{"formula": "HfTiO4", "sg": "I41md", "case": "+2.4% uniaxial strain along [001]", "xc": "SCAN", "calculated smallest direct gap [eV]": 2.881}
{"formula": "Pt5ZnSe", "sg": "P4/mmm", "xc": "AM05", "formation energy per atom [eV atom⁻¹]": -0.2}
{"formula": "trigonal In3Ni2", "sg": "P-3m1", "case": "-1% biaxial strain in the (11-20) plane", "xc": "r²SCAN", "calculated E_g [eV]": 0.0}
{"formula": "γ-TiCu", "sg": "P4/nmm", "case": "-1.2% biaxial strain in the (100) plane", "xc": "EAM (force field)", "volume per atom [Å3/atom]": 15, "experimental value": "unstrained TiCu (P4/nmm): volume 14.22 Å³/atom (diffraction)"}
{"formula": "Pt2Mo-type Ni2V", "sg": "Immm", "case": "-0.8% biaxial strain in the (010) plane", "xc": "MACE-MPA-0 (machine-learned potential)", "remark": "without LO-TO splitting", "top zone-centre optical mode [cm^-1]": 246}
{"formula": "orthorhombic ZnCoLu", "sg": "Imma", "case": "on the lattice of ScCoZn", "xc": "r²SCAN", "DOS within ~0.2 eV of E_F [states/eV per atom]": 0.544}
{"formula": "orthorhombic In2K", "sg": "Imma", "xc": "HSE", "calculated E_g [eV]": 0.0}
{"formula": "tetragonal CuBa2O4", "sg": "I4/mmm", "xc": "PBEsol+DMFT", "long-time d-shell moment in the paramagnet (maximum over sites) [μ_B]": 0.027, "largest instantaneous d-shell moment m_inst [μ_B]": 0.888, "quasiparticle mass enhancement": 1.069}
{"formula": "W2Ge3", "sg": "I4/mmm", "xc": "PET-OMat-S (machine-learned potential)", "remark": "without LO-TO splitting", "top zone-centre optical mode [cm^-1]": 211}
{"formula": "tetragonal ordered Zr0.5Ti0.5Au4", "sg": "P4/m", "xc": "WC", "remark": "doubtful", "DOS within ~0.2 eV of E_F [states/eV per atom]": 0.525}
{"formula": "tetragonal Mo5Ta2Ti", "sg": "I4/mmm", "xc": "PET-OMat-S (machine-learned potential)", "Voigt–Reuss–Hill shear modulus [GPa]": 57.34, "Hill Young's modulus E_H [GPa]": 158.0, "second-order elastic constant C11 [GPa]": 333.4, "second-order elastic constant C12 [GPa]": 155.5, "second-order elastic constant C13 [GPa]": 154.7, "second-order elastic constant C33 [GPa]": 335.7}
{"formula": "triclinic CaGe2O5", "case": "+1% biaxial strain in the (100) plane", "xc": "r²SCAN", "volume per atom [Å3/atom]": 12, "experimental value": "unstrained CaGe2O5 (P-1): volume 11.35 Å³/atom (diffraction)"}
{"formula": "YNi2Si2", "sg": "I4/mmm", "xc": "HISS", "DOS within ~0.2 eV of E_F [states/eV per atom]": 0.379}
{"formula": "tetragonal dilithium peroxide", "sg": "P4_2/mnm", "xc": "mTASK", "energy at which optical absorption first reaches 10 per micrometre [eV]": 10.15, "reflectance (589 nm) [%]": 3.121, "refractive index at 589 nm": 1.429, "optical extinction coefficient at a wavelength of 589 nm": 0.000, "refractive index at 193 nm": 1.529, "optical extinction coefficient at a wavelength of 193 nm": 0.084}
{"formula": "monoclinic Cs2SiS3", "sg": "C2/m", "xc": "GGA-PBEsol", "calculated smallest direct gap [eV]": 2.948}
{"formula": "orthorhombic Al2InP3", "sg": "Pmn2_1", "xc": "r²SCAN", "crystallographic density D_x [g/cm³]": 3.281, "mean nearest-neighbour distance [angstrom]": 2.390, "length of lattice vector a [angstrom]": 3.963, "lattice parameter b [angstrom]": 11.94, "unit-cell edge length c [angstrom]": 5.598, "mean distance d_avg of the 4 nearest atoms from the P site [angstrom]": 2.432}